Simulation summary

Q: What does r2SCAN meta-GGA give for Au1 Cu1 Gd2 Ge2 [No. 31]?
A: The G-modulus is 46 GPa and the Young's modulus is 117 GPa.

Task: estimate the r²SCAN+rVV10 result for Cl2 Cs1 Rb1 [No. 166].
Answer: computed minimum vertical gap between the valence and conduction bands 5.48 eV

Q: What does r2SCAN meta-GGA give for C2 N3 Ta1 Ti4 [No. 166]?
A: The net spin moment is 0.00 μB per atom.

When RbUO3 (Pm-3m) is measured, the formation enthalpy is -1521 kJ/mol (298.15 K, solution calorimetry).
Q: What does r²SCAN+U give for RbUO3 [Pm-3m]?
A: The ΔHf is -3.16 eV atom⁻¹.

Task: estimate the r2SCAN meta-GGA result for Gd5 Pd2 [No. 15].
Answer: ρ 8.36 g/cc, formation energy with respect to competing phases 22 meV per atom, cohesive energy 4.53 eV atom⁻¹ and total density of states (TDOS) at EF 0.78 per eV per atom

Q: What does r²SCAN+U+rVV10 give for Rb2CrF4 [P21/c]?
A: The ρ is 3.88 g/cc and the formation energy with respect to competing phases is 90 meV per atom.

Task: estimate the r2SCAN meta-GGA result for Pt1 Sb1 Te1 [No. 198].
Answer: average volume per atom 24.0 Å^3/atom

Q: What does HSE06 hybrid DFT give for O2 Rb1 Tl1 [No. 122]?
A: The computed band gap Eg is 1.70 eV.

Task: estimate the HSE06 hybrid DFT result for chalcopyrite TlAgS₂.
Answer: ΔHf -0.22 eV atom⁻¹

Task: estimate the r²SCAN+U+rVV10 result for Na2Mn5Cl12 [C2/m].
Answer: average volume per atom 24.2 Å^3/atom

Task: estimate the r2SCAN meta-GGA result for Cs2Be2O3 [P21/c].
Answer: average volume per atom 20.6 Å^3/atom

Q: What does DFT (PBE) give for AgPdF6 [P-1]?
A: The ρ is 4.65 g/cc, the formation energy with respect to competing phases is -58 meV per atom and the cohesive energy is 2.88 eV atom⁻¹.